At the GGA-PBEsol level, ordered In$_{0.375}$Al$_{0.625}$N [P3m1] (+4.5% uniaxial strain along [0001]) shows an atomic volume of 12.6 Å3/atom.
At the MS2 level, zinc blende GaSb [F$\bar{4}$3m] (remark: doubtful: the result may have an error that comes from the set-up or the analysis) shows an incompressibility of 41 GPa. Experiment gives it a bulk modulus of 56 GPa (zincblende).
According to MACE-MPA-0+D3(BJ) (machine-learned potential), YTaO4 [P-4m2] (remark: without LO-TO splitting) has a highest optical phonon frequency at Γ of 672 cm^-1. In experiments on YTaO4 (C2/c), the highest zone-centre phonon is 825 cm⁻¹ (powder, Raman at room temperature).
At the GGA-PBEsol level, an ultrathin sheet of Sb$_{2}$SeTe$_{2}$ shows a unit-cell parameter a of 4.159 Å, an avg. NN distance r$_{NN}$ of 2.969 Å and a vertical distance between the top and bottom atoms of 7.019 Å.